DFT results

r2SCAN predicts that tetragonal TiBe12 has a ΔE_f of -0.15 eV atom⁻¹.

optB88-vdW gives CaAl2Si2O7(OH)2·H2O (Cmcm) a ΔE_f of -2.55 eV atom⁻¹. In the lab, it shows a formation enthalpy of -2.6437 eV/atom (lawsonite, 298.15 K).

r2SCAN-L predicts that rhombohedral SbI3 (R-3) has a ΔE_f of -0.36 eV atom⁻¹. Experiment gives SbI3 (R-3) a formation enthalpy of -100 kJ/mol (at 298 K).

HSE06 predicts that B2 ScRu (Pm-3m) has a ΔE_f of -0.67 eV atom⁻¹. Experimentally, it has a formation enthalpy of -89 kJ/mol (powder, direct synthesis calorimetry).

PBEsol predicts that Heusler Co2FeGe has a ΔE_f of -0.17 eV atom⁻¹. Experimentally, it has a formation enthalpy of -46 kJ/mol (give or take 0.022, at 298 K, by direct synthesis calorimetry).

r2SCAN+D3 gives calcite-type FeBO3 (R-3c) (remark: D3 may have made this false) a ΔE_f of -2.14 eV atom⁻¹.

HSEsol gives Nd4InSbS9 (P43212) a ΔE_f of -1.75 eV atom⁻¹.

revPBE+D3 gives Bi1 Cu1 O1 Se1 (P4/nmm) a ΔE_f of -0.66 eV atom⁻¹.